Within r²SCAN+D3(BJ), a sheet of AuBr (P42/ncm) (2 layers) is found to have a calculated band-gap energy of 2.05 eV. Within HSE06@PBE, a sheet of HfSSe (P3m1) (4 layers) is found to have a calculated band-gap energy of 1.37 eV. In the lab, KMgBi (P4/nmm) shows a band gap of 0.02 eV (single crystal, 5.2 K, scanning tunnelling spectroscopy). Within r²SCAN, KMgBi (P4/nmm) is found to have a calculated band-gap energy of 0.97 eV. Within LDA+SOC, a slab model of the (111) surface of Au (t ≈ 12 Å, outermost Au atoms replaced with Pd) is found to have a calculated band-gap energy of 0.00 eV. ScNi6C2Te2 (Pm) was studied in GGA-PBE, where its calculated band-gap energy equals 0.00 eV. Measurements on W0.5Mo0.5S2 (alloy, P63/mmc) find a band gap of 2.2 eV (1 layer, 300 K, scanning tunnelling spectroscopy). A two-dimensional structure of monoclinic ordered W$_{0.5}$Mo$_{0.5}$S$_2$ (C2/m) (3-layer slab) was studied in HSE06@PBE, where its calculated band-gap energy equals 1.55 eV. Within GGA-PBEsol, a slab model of the (001) surface of MoGe$_2$ (t ≈ 8 Å, outermost Ge atoms replaced with Al) is found to have a calculated band-gap energy of 0.00 eV. Experimentally, bulk Cu2O (cuprite, Pn-3m) has a band gap of 2.2 eV. Within GGA-PBEsol, the (111) surface of Cu2O (Pn-3m) (4.9 Å film) is found to have a calculated band-gap energy of 0.81 eV. LaYTa2O8 (P2) was studied in HSE, where its calculated band-gap energy equals 5.56 eV. Measurements on Pb2SnSe3 (alloy, Fm-3m) find a band gap of 0.1 eV (film, doped, 2 K, infrared Landau-level magneto-spectroscopy). orthorhombic Pb$_2$SnSe$_3$ (Immm) was studied in RPBE (remark: doubtful: the gap is so narrow that the bands may be crossed or inverted), where its calculated band-gap energy equals 0.09 eV. Within HSE03, monoclinic BiSbO$_4$ (C2/c) is found to have a calculated band-gap energy of 3.70 eV. Experiment gives bulk TiSi2 (face-centred orthorhombic, Fddd) a band gap of 0 eV (a metal, no gap). Within vdW-DF-cx, the (001) face of C54 TiSi$_2$ (Fddd) (17.0 Å thick film) is found to have a calculated band-gap energy of 0.00 eV.